Calculated properties

Na<sub>2</sub>SrPbI<sub>6</sub> [R3, #146] was studied in r2SCAN, where its density equals 4.351 g/cm³, its mean distance to the nearest neighbour equals 3.195 Å, its lattice constant a equals 8.108 Å, its lattice constant c equals 22.17 Å and its mean distance from the I site to its 4 nearest neighbours equals 3.252 Å. WSiO<sub>4</sub> [I4<sub>1</sub>md, #109] was studied in SOGGA, where its energy of formation equals -2.16 eV/atom. Within optB86b-vdW, scheelite-type PbMoO<sub>4</sub> is found to have a calculated band gap of 2.55 eV. Within PBEsol, LiScCu4 [F-43m] is found to have a volume of 13.6 Å³/atom. BaSr5Zr6O18 [P-6m2] was studied in MACE-MPA-0 (machine-learned potential) (remark: doubtful: the cell and its end members may not have kept one structure), where its energy of mixing from BaZrO3 and SrZrO3 in the P63/mmc structure equals -0.497 meV/atom. Within r2SCAN, Ag2PbSnS2Se2 [C2] is found to have a density of 6.053 g/cm³, a mean distance to the nearest neighbour of 2.526 Å, a lattice constant a of 10.77 Å, a lattice constant b of 7.283 Å, a lattice constant c of 6.939 Å and a β of the conventional cell of 129.7 °. Within r2SCAN, In<sub>5</sub>Ga<sub>3</sub>As<sub>8</sub> [R3m, #160] (remark: without LO-TO splitting) is found to have a top optical phonon of 265 cm-1. Fe<sub>3</sub>GaGe<sub>2</sub> [Cmmm, #65] was studied in HISS (remark: doubtful), where its volume equals 15.7 Å³/atom. HfAg [P21/m] was studied in PBEsol (remark: doubtful: it relaxed to a cell whose proportions differ from the given one's by over 8%), where its lowest optical phonon at the zone centre (negative if imaginary) equals 64.64 cm⁻¹. Within HSE06, Sc3As2S [Immm] (-2% biaxial strain in the (100) plane) is found to have a lowest optical phonon at the zone centre (negative if imaginary) of 119.8 cm⁻¹. Within PET-OMAD-S (machine-learned potential), Ge<sub>7</sub>Si<sub>3</sub> [R3m, #160] (remark: without LO-TO splitting) is found to have a top optical phonon of 457 cm-1. Sr<sub>4</sub>PbS<sub>5</sub> [I4/mmm, #139] was studied in HSE06, where its calculated smallest direct gap equals 1.992 eV. Cu₂ZnGeS₂Te₂ [Fmm2] (at 4 GPa) was studied in PBEsol, where its lowest optical phonon at the zone centre (negative if imaginary) equals 42.63 cm⁻¹. FeSi [Pm-3m, #221] (+2% biaxial strain parallel to (110)) was studied in PBEsol, where its lowest optical phonon at the zone centre (negative if imaginary) equals 263.3 cm⁻¹. MgScCu3Ag [R3m] was studied in HSE06, where its energy of formation equals -0.17 eV/atom. Within PET-OMat-S (machine-learned potential), In3Al2P3As2 [R3m] is found to have an elastic constant C44 of 29.87 GPa, a Poisson's ratio (Hill average) of 0.268, a Vickers hardness (empirical estimate) of 5.084 GPa, a longitudinal speed of sound in a polycrystal of 5.014 km/s, a transverse speed of sound in a polycrystal of 2.825 km/s and an elastic Debye temperature of 319.0 K. double perovskite NaLa<sub>2</sub>TaO<sub>6</sub> was studied in CHGNet 0.3.0 (machine-learned potential), where its volume equals 14.2 Å³/atom. Within PBEsol, NaS [P-6m2, #187] (remark: without LO-TO splitting) is found to have a top optical phonon of 429 cm-1. In the lab, NaS (P63/mmc) shows a highest zone-centre phonon of 450 cm⁻¹ (powder, Raman). Within r2SCAN, RuCoNiAl<sub>3</sub> [P4mm, #99] (+1% biaxial strain parallel to (110)) is found to have a lattice constant a of 2.934 Å, a lattice constant c of 8.595 Å, a density of 6.723 g/cm³, a mean distance to the nearest neighbour of 2.495 Å, a shortest distance from Ni to its first shell of neighbours of 2.489 Å and a longest distance from Ni to its first shell of neighbours of 2.934 Å. Within r2SCAN, KCoO2 [P4/nmm] (remark: not the ground state; doubtful: two programs disagree under PBEsol) is found to have a lowest optical phonon at the zone centre (negative if imaginary) of 100.7 cm⁻¹. Within rev-vdW-DF2, MnFe<sub>2</sub>Pt [R-3m, #166] (remark: not the ground state) is found to have a net moment of 2.25 μB/atom. Within PBEsol, SrIn2O4 [Ama2] (remark: without LO-TO splitting) is found to have a top optical phonon of 627 cm-1. Within r2SCAN, GaAl2N3 [Immm] (at 4 GPa) is found to have a lattice constant a of 2.886 Å, a lattice constant b of 4.082 Å, a lattice constant c of 8.663 Å, a density of 5.393 g/cm³, a mean distance to the nearest neighbour of 2.015 Å and a shortest distance from Al to its first shell of neighbours of 2.003 Å. Within HSE12s, Zn<sub>5</sub>AuCu<sub>2</sub> [I4/mmm, #139] (cell parameters taken from Pd<sub>5</sub>AuCu<sub>2</sub>) is found to have a density of states within about 0.2 eV of the Fermi level of 0.238 states/eV per atom. Within HSE06, YMoSi [P4/nmm] is found to have a density of states within about 0.2 eV of the Fermi level of 0.414 states/eV per atom, a spin polarisation near the Fermi level of -34.77 %, an elastic constant C11 of 137.4 GPa, an elastic constant C12 of 169.7 GPa, an elastic constant C13 of 68.33 GPa and an elastic constant C33 of 202.8 GPa. Within rVV10, MgYFe4 [F-43m] is found to have a volume of 15.1 Å³/atom. SrAgSi<sub>3</sub> [I4mm, #107] (+2.4% biaxial strain parallel to (110), zero out-of-plane strain) was studied in PET-MAD-S 1.6 (machine-learned potential), where its energy relative to the unstrained cell equals 10.75 meV/atom and its mean in-plane stress, positive in tension equals 3.440 GPa. In<sub>6</sub>Al<sub>2</sub>P<sub>5</sub>As<sub>3</sub> [Cm, #8] was studied in HSE06, where its calculated band gap equals 1.43 eV. BaLa2O4 [Fd-3m] was studied in HSE06, where its volume equals 20.5 Å³/atom. MgCd<sub>3</sub>Se<sub>2</sub>Te<sub>2</sub> [Cmm2, #35] was studied in mTASK, where its mean electron mass equals 0.19 m_e. Within PBEsol0, SnPbGe3Si3 [Pm] (+1.6% biaxial strain in the (001) plane) is found to have a calculated band gap of 0.77 eV. geikielite (MgTiO3) [R-3] (+2% biaxial strain in the (11-20) plane) was studied in PBEsol, where its energy relative to the unstrained cell equals 7.436 meV/atom and its mean in-plane stress, positive in tension equals 5.677 GPa.